DFT results

h-BN (P63/mmc)
functional: optB86b-vdW
volume: 8.9 Å³/atom
experiment: volume 9.04 Å³/atom (diffraction)

Rb2PtTe2 (Immm)
functional: r2SCAN+rVV10
density: 5.99 g/cm³
energy above competing phases: -54 meV/atom
cohesive energy: 3.48 eV/atom

Br2Cl2IIn (C2/m)
functional: rev-vdW-DF2
formation energy: -0.69 eV/atom

Br2CdSb2 (R-3m), start: r²SCAN
functional: GW (G0W0@r2SCAN)
calculated band gap: 1.42 eV

shandite-type Ni3Sn2S2 (R-3m)
functional: r2SCAN meta-GGA
spin polarisation of the current, negative for the minority spin: 0.0 %

Li2MnZr2I12 (P-31m)
functional: r2SCAN+rVV10
formation energy: -1.06 eV/atom

CaNaP (F-43m), temperature: 300
functional: Boltzmann equation in PET-OMAD (on a structure that the potential relaxed and DFT didn't)
mean lattice thermal conductivity at 300 K by the Boltzmann equation in a learned potential: 7.00 W/(m K)
lattice thermal conductivity in its best direction at 300 K by the Boltzmann equation in a learned potential: 7.00 W/(m K)
lattice thermal conductivity in its worst direction at 300 K by the Boltzmann equation in a learned potential: 7.00 W/(m K)
ratio of the best direction's lattice thermal conductivity to the worst's at 300 K by the Boltzmann equation in a learned potential: 1.00
mean lattice thermal conductivity with one isotope of each element at 300 K by the Boltzmann equation in a learned potential: 7.10 W/(m K)
mean width of the phonons, as a share of their frequency, at 300 K by the Boltzmann equation in a learned potential: 2.7 %

F2OTi (P4/mmm)
functional: optB86b-vdW
net magnetic moment: 0.00 μB/atom

Cl2I2Ta (Immm)
functional: r2SCAN+D4
formation energy: -1.11 eV/atom

LiPt2B2 (I4/mmm), wavelength: 633, thickness: 10
functional: DFT (PBEsol)
chroma C*: 4
share of sunlight that a flat surface absorbs: 50 %
transmittance of daylight through a film 10 nm thick: 29 %
width of the hyperbolic range of photon energy: 0.00 eV
contrast of the reflectance between polarisations at 633 nm: 0 points

AgBi2S3Cl (P21/m)
functional: HSE06 with spin-orbit coupling
calculated band gap: 1.17 eV

ORb6Te2 (P-3m1)
functional: r2SCAN+rVV10
formation energy: -1.22 eV/atom